HSE06 hybrid DFT run on CaPt₂SiZn (P4/nmm, #129), neutral point defect Vac_Ca, 30-atom supercell finished: DOS within ~0.4 eV of EF = 0.365 states/eV per atom
DFT (PBEsol) run on Cu₂TaZn₃(110) surface (P4/mmm, #123), film thickness 8.0 Å finished: electron work function = 4.5 eV
PBEsol+D3(BJ) run on Ga₆SSe₃Te₂ (Cm, #8), two-dimensional crystal, 2-layer slab (remark: doubtful) finished: CBM depth below vacuum = 3.9 eV
r2SCAN meta-GGA run on Cr₄GaNiS₈ (I4̄m2, #119) finished: largest atomic spin magnetic moment = 2.873 μB
MGGAC run on Al₆Fe₅ (Immm, #71) finished: net spin moment = 0.7 μ_B/atom
DFT (PBEsol) run on ferric arsenate(100) surface (Pmn2₁, #31), film thickness 5.8 Å (remark: not the ground state) finished: CBM depth below vacuum = 6.6 eV
HISS run on PdV₅(110) surface (C2/m, #12), film thickness 11.4 Å finished: calculated E_gap = 0.0 eV
GAM run on corundum-type vanadium(III) oxide finished: DOS within ~0.4 eV of EF = 0.714 states/eV per atom, degree of spin polarisation around EF = 99.28 %, largest atomic spin magnetic moment = 1.981 μB [expt.: ordered moment = 1.2 μB (for V)]
DFT (PBEsol) run on Al₅CoCu₂Ru₂ (P4mm, #99) finished: DOS within ~0.4 eV of EF = 0.431 states/eV per atom, degree of spin polarisation around EF = 0.47 %, largest atomic spin magnetic moment = 0.226 μB
r2SCAN meta-GGA run on GeSY(100) surface (I4/mmm, #139), film thickness 7.5 Å finished: electron work function = 4.8 eV
DFT (PBEsol) run on Cs₂LiNaSe₂ (P4̄m2, #115) finished: compression modulus = 21 GPa
r2SCAN meta-GGA run on NbCoPtAl (F222) finished: degree of spin polarisation around EF = -9.75 %, polycrystalline shear modulus in the Voigt-Reuss-Hill approximation = 64.50 GPa, aggregate Young's modulus Y (VRH) = 174.1 GPa, largest atomic spin magnetic moment = 1.449 μB, Poisson's ratio (Voigt–Reuss–Hill average) = 0.350, longitudinal sound speed in the polycrystalline material = 5.126 km s⁻¹
DFT (PBEsol) run on IrPt7Ni2 (Cm) (remark: doubtful: the average over energy may be far from the value at the Fermi level itself, and can even change the other way) finished: DOS within ~0.4 eV of EF = 1.481 states/eV per atom
WC run on MoV₂(110) surface (I4/mmm, #139), film thickness 12.8 Å (remark: doubtful: it includes the strain energy of another functional's geometry) finished: surface energy σ = 2.8 J/m^2
SG4 run on BeP2 (P21/c), neutral Cu interstitial, 24-atom cell, Be-rich finished: defect formation enthalpy ΔHf = 1.2 eV
DFT (PBEsol) run on Mo₃Nb₁₂Ta (Amm2, #38) finished: volume = 17 Å³/atom
r2SCAN+SOC run on Ta2Nb2CN3 (P-3m1), (11-20) surface, 6.1 Å film finished: electron work function = 3.8 eV
HSE06 hybrid DFT run on BrCl₂CsPb (Cmmm, #65) finished: calculated maximum bandgap in the neighbourhood of the Fermi energy = 2.716 eV, calculated energy of the lowest unoccupied state relative to the highest occupied state = 2.716 eV [expt.: BrCl2CsPb (alloy, Pnma): band gap = 2.88 eV]
rev-vdW-DF2 run on Sc₄Zn(101) surface (I4/mmm, #139), film thickness 12.7 Å finished: calculated E_gap = 0.0 eV
vdW-DF-C09 run on Ru₄ScZr₃(101̄0) surface (R3̄m, #166), film thickness 5.3 Å finished: electron work function = 3.3 eV
HSE06 hybrid DFT run on Ge₂Ru₄SiTi (Pmmm, #47) finished: calculated E_gap = 0.0 eV
r2SCAN meta-GGA run on CaCuGaLa, thin film exposing the (110) face, approx. thickness 10 Å, Mg instead of the outermost Ca finished: DOS within ~0.2 eV of EF = 0.536 states/eV per atom
HSE06 hybrid DFT run on AgAl₆Cu₂Ni(010) surface (Cm, #8), film thickness 6.2 Å (remark: doubtful) finished: DOS within ~0.2 eV of EF = 0.261 states/eV per atom
PBEsol+SOC run on PuRu(110) surface (Pm3̄m, #221), film thickness 11.7 Å (remark: doubtful) finished: surface energy σ = 1.4 J/m^2